Experiment gives unstrained InSe (R3m) a band gap of 1.26 eV (300 K, Photoluminescence). Calculations on gamma-InSe (space group No. 160) (+2.4% biaxial strain in the (10-10) plane) with CAM-B3LYP yield a calculated bandgap of 3.37 eV.
Calculations on Ir₂CoMoZr₂Si₃ (space group No. 38) with MACE-MPA-0 (machine-learned potential) yield a lowest ω_opt(Γ) (< 0 if imaginary) of 103.6 1/cm.